Task: estimate the LDA result for InSbSeTe2 (space group R3m).
Answer: computed band gap 0.00 eV

Task: estimate the HSE06 result for the (100) surface of TiBrCl (space group P4/nmm) (11.5 Å film).
Answer: computed band gap 2.83 eV

Q: What does GW (G0W0 from PBE) give for ordered Mg0.25Cd0.25Zn0.5O (space group Amm2)?
A: The computed band gap is 1.74 eV.

Q: What does HSE06@PBE give for LiGaS2 (10-10) (space group P-3m1) (9.2 Å slab)?
A: The computed band gap is 2.44 eV.
Experimentally, LiGaS2 (Pna21) has an optical gap of 4.02 eV (at 80 K, from a Tauc plot of absorption, on a single crystal).